Computed values

Q: What does DFT (PBE) give for Ga2B3N3P2 in No. 8?
A: The atomic volume is 10.5 Å³ per atom.

Q: What does PET-OMAD-S (machine-learned potential) give for KLiTe in No. 129?
A: The atomic volume is 29.0 Å³ per atom.
Experiment gives it a volume of 30.12 Å³/atom (diffraction).

Q: What does GW (G₀W₀@PBE) give for TaO2F in No. 123 (-3.6% uniaxial strain along [001])?
A: The calculated bandgap energy is 3.11 eV.
Experimentally, unstrained TaO2F (perovskite-type with empty A site, Pm-3m) has a band gap of 4.1 eV (powder, diffuse reflectance).

Task: estimate the DFT (PBEsol) result for L12 Fe3Pd in Pm-3m.
Answer: DOS within ~0.2 eV of EF 1.073 states/eV per atom, ⟨vF⟩ 3.234 10⁵ m/s, spin polarisation of the electronic states near the Fermi level -69.70 % and largest on-site spin moment 2.732 Bohr magnetons

Task: estimate the r2SCAN meta-GGA result for alpha-NaMnO2 in No. 12 (remark: not the ground state).
Answer: largest on-site spin moment 3.708 Bohr magnetons
Experimentally, it has an ordered moment of 2.92 μB (for Mn, neutron powder diffraction).

Task: estimate the PET-OMat-S (machine-learned potential) result for AlVTe4 in No. 82 (remark: without LO-TO splitting).
Answer: ω_max(Γ) 306 cm⁻¹

Task: estimate the r2SCAN meta-GGA result for TiVCN in No. 160.
Answer: ρ 5.580 g/cm3, mean nearest-neighbour distance 2.085 Å, lattice parameter a 2.967 Å, unit-cell edge length c 14.62 Å and V-site bond length averaged over the 6 nearest neighbours 2.086 Å

Task: estimate the DFT (PBE) result for NbTi3Si4 in No. 6 (remark: doubtful: it includes the strain energy of another functional's geometry).
Answer: formation enthalpy -0.72 eV per atom

Task: estimate the r2SCAN meta-GGA result for CuNbO3 in No. 148.
Answer: formation enthalpy -2.12 eV per atom

Task: estimate the optB88-vdW result for Hf3BC2 in No. 139 (at 16 GPa).
Answer: DOS within ~0.2 eV of EF 0.259 states/eV per atom

Q: What does PET-OMat-S (machine-learned potential) give for Au2HfS3 in Cc?
A: The G_Hill is 4.52 GPa, the polycrystalline Young's modulus (Hill) is 10.77 GPa, the isotropic Poisson ratio (VRH) is 0.191, the polycrystalline P-wave velocity is 1.369 km/s, the isotropic aggregate VS is 0.846 km/s and the θD from elastic constants is 90.13 K.

Q: What does SCAN give for Sc2InAlO6 in P-6m2?
A: The reciprocal of the direction-averaged inverse hole effective mass is 1.409 m0.

Q: What does r2SCAN meta-GGA give for MnFePb4 in I422?
A: The net spin moment is 1.04 μB/atom.

Task: estimate the r2SCAN+D3(BJ) result for orthorhombic tridymite (SiO2) in No. 20 (+4.5% uniaxial strain along [010]).
Answer: E(ε) − E(0) 7.021 meV atom⁻¹ and uniaxial tensile stress (negative in compression) 3.724 GPa

Task: estimate the MACE-MPA-0 (machine-learned potential) result for BaTaO3 in Pm-3m.
Answer: formation enthalpy -3.00 eV per atom

Q: What does DFT-LDA give for WC-type TaAs (+3% biaxial strain in the (0001) plane)?
A: The atomic volume is 17.3 Å³ per atom.

Q: What does MACE-MPA-0 (machine-learned potential) give for orthorhombic ZnGeN2 (+4.5% biaxial strain in the (001) plane)?
A: The E(ε) − E(0) is 51.33 meV atom⁻¹ and the average in-plane stress (σxx + σyy)/2 (tensile > 0) is 13.91 GPa.

Task: estimate the DFT (PBE) result for Nb2AlC MAX phase in P63/mmc (-2% biaxial strain in the (11-20) plane).
Answer: DOS within ~0.2 eV of EF 0.394 states/eV per atom, E(ε) − E(0) 12.74 meV atom⁻¹ and average in-plane stress (σxx + σyy)/2 (tensile > 0) -7.129 GPa

Q: What does DFT (PBE) give for FePtCo in No. 44?
A: The net spin moment is 1.63 μB/atom.

Task: estimate the r2SCAN meta-GGA result for InAl5P3As3 in Cm.
Answer: reciprocal of the direction-averaged inverse hole effective mass 0.294 m0

Q: What does DFT-LDA give for ordered Sn0.25Ge0.75Te in No. 8?
A: The formation enthalpy is -0.15 eV per atom.

Q: What does PBE+D3(BJ) give for Bi8Te9 in No. 166?
A: The atomic volume is 33.7 Å³ per atom.
As measured, it has a volume of 34.02 Å³/atom (diffraction).

Task: estimate the r2SCAN meta-GGA result for PtSb2 in No. 157 (on the lattice of PtBi2).
Answer: mean nearest-neighbour distance 2.697 Å and Sb-site bond length averaged over the 3 nearest neighbours 2.714 Å

Task: estimate the DFT (PBE) result for hexagonal CsMgCl3 (-2.4% biaxial strain in the (0001) plane).
Answer: low-frequency dielectric constant 8.1

Task: estimate the BLYP result for K3BiNb2O9 in No. 99.
Answer: DOS within ~0.4 eV of EF 0.148 states/eV per atom

Q: What does DFT (PBE) give for Ge5Sn3 in P3m1?
A: The formation enthalpy is 0.05 eV per atom.

Q: What does DFT (PBE) give for marcasite-type RuAs2 (+1% biaxial strain in the (001) plane)?
A: The lattice parameter a is 5.540 Å, the unit-cell edge length b is 6.304 Å, the unit-cell edge length c is 2.995 Å, the ρ is 7.968 g/cm3, the mean nearest-neighbour distance is 2.489 Å and the shortest Ru–neighbor distance in the first coordination shell is 2.489 Å.
In the lab, RuAs2 (Pnnm) shows a = 5.428, b = 6.183, c = 2.969 Å (diffraction, on the paper's own axes). In the lab, unstrained RuAs2 (loellingite, Pnnm) shows a density of 8.364 g/cm³ (298 K).

Q: What does DFT (PBEsol) give for HfSiSe in P4/nmm (-1% biaxial strain in the (001) plane)?
A: The out-of-plane strain ε⊥ for the (001) orientation is 1.013 %.

Q: What does DFT (PBE) give for PbSi2 in C2/m (on the lattice of SnSi2) (remark: doubtful)?
A: The DOS within ~0.2 eV of EF is 0.078 states/eV per atom.

Q: What does HSE06@PBE give for ordered Mg0.5Zn0.5O in No. 156 (+4.5% shear strain between [1-100] and [11-20])?
A: The calculated lowest direct band-gap energy E_dir is 3.383 eV.
In experiments on Mg0.5Zn0.5O (alloy, P63mc), the band gap is 4.5 eV (film).

Task: estimate the EAM (force field) result for Fe5Co2 in Fmmm (+1.6% biaxial strain in the (001) plane).
Answer: E(ε) − E(0) 6.023 meV atom⁻¹ and average in-plane stress (σxx + σyy)/2 (tensile > 0) 5.051 GPa

Task: estimate the DFT-LDA result for YScB2N4 in No. 10.
Answer: B-site bond length averaged over the 6 nearest neighbours 2.023 Å